Computed values

DFT-r2SCAN gives Sr2Pd (I4/mmm) an energy of formation of -0.40 eV per atom.

DFT-r2SCAN gives chalcopyrite copper gallium disulfide a volume of 18.6 Å³ per atom. Measurements on it find a volume of 18.72 Å³/atom (diffraction).

TPSS gives Sr2AlFeO6 (Fm-3m) (remark: not the ground state) an energy of formation of -2.42 eV per atom.

DFT-r2SCAN gives Nb10SnPb (C2/m) (-1.5% uniaxial strain along [100]) a density of states within about 0.4 eV of the Fermi level of 0.788 states/eV per atom, an energy relative to the unstrained cell of 1.684 meV/atom and a uniaxial stress, positive in tension of -2.030 GPa.

DFT-PBEsol gives monoclinic tungsten diphosphide (+5.4% shear strain between [100] and [010]) a density of states within about 0.2 eV of the Fermi level of 0.271 states/eV per atom, a Drude plasma energy (mean over directions) of 2.772 eV, a resistivity times mean free path, ρλ (mean over directions) of 28.42 10⁻¹⁶ Ω m², an energy relative to the unstrained cell of 15.71 meV/atom and a shear stress of 6.471 GPa.

SevenNet-l3i5 (machine-learned potential) gives Ta4Ti3 (P6/mmm) an energy of formation of 0.04 eV per atom.

DFT-r2SCAN predicts that ZnHg2S3 (Cc) has an energy of formation of -0.48 eV per atom.

DFT (LDA) gives Cs2CdS2 (Ibam) (+1.6% biaxial strain in the (010) plane, other dimensions held) an energy relative to the unstrained cell of 3.061 meV/atom and a mean in-plane stress, positive in tension of 0.904 GPa.

DFT-PBEsol gives PdSn4 (Ccce) a lowest optical phonon at the zone centre (negative if imaginary) of 43.51 cm⁻¹.

DFT-HSE06 gives Tl7InS4 (P3m1) a longitudinal speed of sound in a polycrystal of 1.624 km/s, a transverse speed of sound in a polycrystal of 0.900 km/s and an elastic Debye temperature of 93.93 K.

DFT-r2SCAN gives Cr2TiNbHf2N6 (C2) a net moment of 0.38 μB per atom.

DFT-r2SCAN predicts that HfNb3O6 (R-3) (remark: doubtful) has a mean electron mass of 2.80 electron masses.